DFT results

CrRbCsO4 in C2/m
functional: r2SCAN
energy of formation: -2.13 eV per atom

Tl2La in Imma
functional: r2SCAN
density: 10.17 g/cm³
energy above competing phases: 69 meV/atom
cohesive energy: 3.14 eV/atom
states at Fermi level: 0.50 per eV per atom

fluorite-type SiO2 in Fm-3m
functional: PBE
calculated band gap: 1.78 eV
lab value: SiO2 (amorphous, fused silica): band gap = 9.0 eV (298 K)

KYS2O8 in C2/m
functional: HSE06
energy of formation: -2.19 eV per atom

L12 Pt3Lu, spin-paired calculation
functional: r2SCAN
bulk modulus: 202 GPa

ordered Ge0.5Si0.5H3Br in P-1
functional: r²SCAN+D4
energy of formation: -0.19 eV per atom

CuRe3Ti4 in P4/mmm
functional: r2SCAN
shear modulus: 66 GPa
Young's modulus: 179 GPa

CrWCl6 in R3
functional: r²SCAN+U
largest atomic moment: 2.86 μB
magnetisation: 0.25 T
lead of parallel spins over the best other order: 9 meV per magnetic atom

CoNiF6 in P2_1/c
functional: r²SCAN+U
density: 4.15 g/cm³
energy above competing phases: 24 meV/atom

PbFCl-type CaBrF in P4/nmm
functional: r²SCAN+rVV10
calculated excess of a free layer's least direct gap over its band gap: 0.06 eV
depth of a free layer's highest filled level below the vacuum's: 7.89 eV
step in the vacuum level across a free layer: 0.00 eV
calculated excess of a free layer's band gap over the crystal's: 0.24 eV
net moment of a free layer: 0 μB per nm²

BiSrO2Cl in Cmmm
functional: HSE06
calculated least direct gap: 3.90 eV
lab value: BiSrO2Cl (Cmcm): band gap = 3.5 eV (powder)

delafossite AgAlO2 in R-3m
functional: r²SCAN+rVV10
bulk modulus: 180 GPa